Computed values

r2SCAN meta-GGA predicts that the (001) surface of SiB$_{5}$C (C2/m, #12) (remark: may be polar) has an E$_{surf}$ of 2.70 J/m².
r2SCAN meta-GGA gives Sr2CuNiCoFeN4 (P2) a V/N of 13.8 Å³ per atom.
r2SCAN+rVV10 predicts that Fe$_{2}$SeS$_{2}$ (C2/m, #12) has a magnetic moment of 0.00 Bohr magnetons per atom.
HSE06+D3 predicts that NdTiTe$_{3}$ (Pnma, #62) (remark: 4f moments left out; the magnetic order is undecided) has a largest atomic magnetic moment of 0.87 Bohr magnetons, a spontaneous magnetization of 0.10 T and an energy by which FM order is favored over the best competing order of 5 meV per magnetic atom.
r2SCAN meta-GGA gives TiGeRuO$_{6}$ (Pc, #7) a magnetic moment of 0.00 Bohr magnetons per atom.
HSE06 with spin-orbit coupling gives Zr$_{3}$Pt$_{4}$Sb$_{4}$ (Pc, #7) a calculated VBM–CBM gap of 1.08 eV.
r2SCAN+U predicts that the (001) surface of MnSbO(BO$_{3}$) (Pnma, #62) has an E$_{surf}$ of 0.52 J/m².
r2SCAN+rVV10 gives In$_{2}$AlAsP$_{2}$ (R$\bar{3}$m, #166) a ΔH$_{f}$ of -0.36 eV atom⁻¹.
r2SCAN meta-GGA predicts that MgMn2Zn (F-43m) has an incompressibility of 68 GPa.
r2SCAN+U gives CaMn$_{8}$Fe$_{15}$O$_{32}$ (P$\bar{1}$, #2) a crystallographic density D$_{x}$ of 4.86 g/cc, a decomposition energy (negative if stable) of 54 meV per atom and a DOS at E$_{F}$ of 0.13 per eV per atom.
r2SCAN meta-GGA gives Fe$_{6}$SnSb (P$\bar{6}$m2, #187) a ΔH$_{f}$ of 0.07 eV atom⁻¹.
r2SCAN+rVV10 predicts that Ru$_{2}$VO$_{7}$ (P2$_{1}$/c, #14) has a ΔH$_{f}$ of -1.61 eV atom⁻¹.
r2SCAN+rVV10 predicts that Na9ZnFe10Se12S8 (I-4) has a largest atomic magnetic moment of 3.44 Bohr magnetons and a spontaneous magnetization of 0.01 T.
r2SCAN+rVV10 predicts that SrCrSnAs$_{2}$ (R$\bar{3}$m, #166) has a calculated VBM–CBM gap of 0.00 eV.
r2SCAN meta-GGA gives La$_{2}$YSe (P4/nmm, #129) a ΔH$_{f}$ of -0.99 eV atom⁻¹.
r2SCAN+U predicts that monoclinic CuO has an incompressibility of 112 GPa.
HSE06 hybrid DFT predicts that CaSnO$_{3}$ (R$\bar{3}$, #148) has a calculated minimum direct band gap of 5.13 eV, a calculated E$_{g}$^SOC of 4.85 eV, a crystallographic density D$_{x}$ of 5.15 g/cc and a decomposition energy (negative if stable) of -10 meV per atom. When it is measured, the band gap is 4.4 eV (powder, optical absorption). When CaSnO3 (perovskite type, Pnma) is measured, the density is 5.572 g/cm³ (X-ray cell volume).
r2SCAN+U predicts that Cu$_{3}$MnO$_{4}$ (C2/m, #12) has an incompressibility of 130 GPa.
r2SCAN meta-GGA gives LiAl4BO8 (F-43m) a ΔH$_{f}$ of -2.86 eV atom⁻¹.
r2SCAN meta-GGA predicts that Sr$_{2}$Y$_{2}$Al$_{3}$TaO$_{12}$ (Pc, #7) has a crystallographic density D$_{x}$ of 6.06 g/cc and a cohesion energy of 6.66 eV atom⁻¹.
r2SCAN+rVV10 gives Sc$_{4}$FePd$_{3}$Sb$_{4}$ (P$\bar{4}$3m, #215) a largest atomic magnetic moment of 2.07 Bohr magnetons, a spontaneous magnetization of 0.08 T, an unsigned degree of spin polarisation at E$_{F}$ of 26 % and an energy by which FM order is favored over the best competing order of 27 meV per magnetic atom.
r2SCAN meta-GGA gives AgTaS$_{3}$ (P3$_{1}$, #144) a crystallographic density D$_{x}$ of 5.89 g/cc, a decomposition energy (negative if stable) of -10 meV per atom and a cohesion energy of 4.72 eV atom⁻¹. Experiment gives AgTaS3 (phase not stated) a density of 6.82 g/cm³ (orthorhombic, layered).
r2SCAN meta-GGA gives the (0001) surface of LiV$_{4}$TlC$_{42}$S$_{8}$ (P3, #143) an E$_{surf}$ of 0.05 J/m².
r2SCAN meta-GGA gives ZnGa$_{2}$SiAs$_{4}$ (I$\bar{4}$, #82) a ΔH$_{f}$ of -0.36 eV atom⁻¹.
r2SCAN meta-GGA gives La3ScGe3 (Pbam) (remark: the magnetic order is undecided) a largest atomic magnetic moment of 0.28 Bohr magnetons, a spontaneous magnetization of 0.04 T, an unsigned degree of spin polarisation at E$_{F}$ of 0.00 % and an energy by which FM order is favored over the best competing order of 1 meV per magnetic atom.
r2SCAN meta-GGA gives TiW$_{3}$ (Fm$\bar{3}$m, #225) a magnetic moment of 0.00 Bohr magnetons per atom.
r2SCAN meta-GGA gives Sc$_{4}$B (P$\bar{6}$m2, #187) a ΔH$_{f}$ of -0.26 eV atom⁻¹.
r2SCAN+U predicts that InVO$_{3}$ (R3c, #161) has a largest atomic magnetic moment of 1.54 Bohr magnetons, a spontaneous magnetization of 0.41 T and an energy by which FM order is favored over the best competing order of 3 meV per magnetic atom.
HSE06 hybrid DFT predicts that Ba$_{2}$Tc$_{2}$O$_{3}$(PO$_{4}$)$_{2}$ (R$\bar{3}$m, #166) has a V/N of 15.1 Å³ per atom.
HSE06 hybrid DFT predicts that polylithionite-1M (KLi$_{2}$AlSi$_{4}$O$_{10}$F$_{2}$) (C2, #5) has a calculated minimum direct band gap of 7.66 eV.
r2SCAN meta-GGA gives FeGa$_{2}$Al (P4$_{2}$nm, #102) a magnetic moment of 0.00 Bohr magnetons per atom.
HSE06 hybrid DFT gives akimotoite (MgSiO3) (R-3) a calculated minimum direct band gap of 8.25 eV. Measurements on MgSiO3 (enstatite, Pbca) find a band gap of 8.8 eV (300 K, normal-incidence specular reflectance).